Simulation summary

Crystal & Symmetry & Case & Functional & Remark & Top optical phonon [cm⁻¹] & observed \\
\hline
Hf3Pt2SSe9 & P3m1 & +0.5% uniaxial strain along [1-100] & r²SCAN+rVV10 & without LO-TO splitting & 305 & - \\
AuIrTe2 & R-3m & - & PBEsol & without LO-TO splitting & 226 & - \\
Cr2AlB & P63/mmc & +1.6% uniaxial strain along [11-20] & SevenNet-0 (machine-learned potential) & without LO-TO splitting & 874 & - \\
ordered Mg0.25Hg0.25Zn0.5Se & P-4m2 & -4.5% biaxial strain in the (001) plane & PET-OMat-S (machine-learned potential) & without LO-TO splitting & 329 & - \\
ZnBiI & Cmcm & on the lattice of ZnSbI & r²SCAN+D3(BJ) & without LO-TO splitting & 207 & - \\
In5AlN6 & Pmm2 & - & PBEsol & without LO-TO splitting & 657 & - \\
Zr3Pt6Fe2Co & C2/m & - & PET-OMat-S (machine-learned potential) & without LO-TO splitting & 218 & - \\
ordered AgCl0.75Br0.25 & I-42m & +1.5% uniaxial strain along [001], other dimensions held & r2SCAN & without LO-TO splitting & 191 & - \\
beta-Sn & I41/amd & +2% biaxial strain in the (110) plane, other dimensions held & HSE06 & without LO-TO splitting & 118 & unstrained Sn (beta-Sn, body-centred tetragonal, I41/amd): highest zone-centre phonon 125.1 cm⁻¹ (300 K, Raman scattering) \\
ordered Ga0.75Al0.25P0.75Sb0.25 & Amm2 & on the lattice of Ga3AlAs3Sb & HSE06 & without LO-TO splitting & 351 & - \\
ZrHfNbN3 & P3m1 & - & r2SCAN & without LO-TO splitting & 535 & - \\
ordered BeHg0.5Zn0.5S2 & R3m & - & r2SCAN & without LO-TO splitting & 630 & - \\
ordered BeHgSe1.5Te0.5 & R3m & - & PBEsol+D3(BJ)+U & without LO-TO splitting & 560 & - \\
ScGaTe3 & Cmc21 & - & r²SCAN+D3(BJ) & without LO-TO splitting & 249 & - \\
Ga4BAs5 & I-4m2 & +2% uniaxial strain along [100] & HSE06 & without LO-TO splitting & 583 & - \\
B11 TiAu & - & +1.6% uniaxial strain along [001] & HISS & without LO-TO splitting & 325 & - \\
Mg4YSc3Ir2 & Amm2 & -2.25% biaxial strain in the (010) plane & r2SCAN & without LO-TO splitting & 272 & - \\
ordered HfS1.5Se0.5 & Pm & -1.5% biaxial strain in the (100) plane & r²SCAN+D3(BJ) & without LO-TO splitting & 333 & - \\
Li5Pd & P-62m & - & HSE06 & without LO-TO splitting & 419 & - \\
ScRh2Ag & P4/mmm & - & PET-OMat-S (machine-learned potential) & without LO-TO splitting & 218 & - \\
CrPb2 & P6222 & - & PBEsol & not the ground state; without LO-TO splitting & 107 & - \\
MgHg2Zn3S6 & P3m1 & at 0.5 GPa & PET-MAD-S 1.6 (machine-learned potential) & without LO-TO splitting & 392 & - \\
Na2Li2SnO4 & C2/m & - & r2SCAN & without LO-TO splitting & 606 & - \\
MgSe & R3m & - & PBEsol & without LO-TO splitting & 308 & - \\
HRhS2 & Pmn21 & -1% biaxial strain in the (010) plane & r²SCAN+D3(BJ) & without LO-TO splitting & 2608 & - \\
MgAgCl3 & R-3 & - & r²SCAN+D3(BJ) & without LO-TO splitting & 299 & - \\
YPt2Pd & P4/mmm & - & PBEsol & without LO-TO splitting & 200 & - \\
ScAgO2 & P63/mmc & at 16 GPa & PET-OMAD-S (machine-learned potential) & without LO-TO splitting & 756 & - \\
NaAgCdSiTe4 & I-4 & on the lattice of NaAgZnSiTe4 & r2SCAN & without LO-TO splitting & 367 & - \\
scheelite-type YVO4 & - & - & PBEsol & without LO-TO splitting & 830 & highest zone-centre phonon 829.4 cm⁻¹ (Raman scattering) \\
WRu3 & Pm-3m & - & AM05 & without LO-TO splitting & 197 & - \\
GeBiTe2Se & C2 & +0.5% biaxial strain in the (001) plane & PET-OMat-S+D3(BJ) (machine-learned potential) & without LO-TO splitting & 289 & - \\